Simulation summary

- CaSnSe2 (R-3m): PET-OMat-S (machine-learned potential) elastic tensor component C44 38.13 GPa, polycrystalline Poisson's ratio ν (Hill average) 0.255, longitudinal wave velocity of the polycrystalline aggregate 4.212 km s⁻¹, polycrystalline shear wave velocity 2.416 km s⁻¹, θD from elastic constants 264.2 K
- Pt3Cu2 (R-3m): MEAM (force field) elastic tensor component C44 44.35 GPa, polycrystalline Poisson's ratio ν (Hill average) 0.379, longitudinal wave velocity of the polycrystalline aggregate 4.111 km s⁻¹, polycrystalline shear wave velocity 1.815 km s⁻¹, θD from elastic constants 252.6 K
- TiCuAl3 (I4mm): PBEsol elastic tensor component C44 68.94 GPa, polycrystalline Poisson's ratio ν (Hill average) 0.328, longitudinal wave velocity of the polycrystalline aggregate 6.293 km s⁻¹, polycrystalline shear wave velocity 3.186 km s⁻¹, θD from elastic constants 433.9 K
- HfV2C2 (R-3m): PET-MAD-S 1.6 (machine-learned potential) elastic tensor component C44 68.88 GPa, polycrystalline Poisson's ratio ν (Hill average) 0.251, longitudinal wave velocity of the polycrystalline aggregate 6.281 km s⁻¹, polycrystalline shear wave velocity 3.620 km s⁻¹, θD from elastic constants 529.9 K
- HgZn4Te5 (P3m1): Stillinger-Weber (force field) elastic tensor component C44 16.19 GPa, polycrystalline Poisson's ratio ν (Hill average) 0.332, longitudinal wave velocity of the polycrystalline aggregate 3.464 km s⁻¹, polycrystalline shear wave velocity 1.736 km s⁻¹, θD from elastic constants 187.8 K
- Zr2ZnAl (I4/mmm): PET-MAD-S 1.6 (machine-learned potential) elastic tensor component C44 86.87 GPa, polycrystalline Poisson's ratio ν (Hill average) 0.302, longitudinal wave velocity of the polycrystalline aggregate 5.191 km s⁻¹, polycrystalline shear wave velocity 2.767 km s⁻¹, θD from elastic constants 346.5 K
- NaCdSb (P4/nmm): PET-OMat-S (machine-learned potential) elastic tensor component C44 9.16 GPa, polycrystalline Poisson's ratio ν (Hill average) 0.341, longitudinal wave velocity of the polycrystalline aggregate 2.701 km s⁻¹, polycrystalline shear wave velocity 1.327 km s⁻¹, θD from elastic constants 145.4 K [lab value: NaCdSb (Pnma): longitudinal speed of sound = 2.836 km/s (ceramic, measured speed of sound), transverse speed of sound = 1.564 km/s (ceramic, measured speed of sound)]
- NaCl-type tin monophosphide: r2SCAN elastic tensor component C44 37.26 GPa, polycrystalline Poisson's ratio ν (Hill average) 0.256, longitudinal wave velocity of the polycrystalline aggregate 4.994 km s⁻¹, polycrystalline shear wave velocity 2.862 km s⁻¹, θD from elastic constants 341.0 K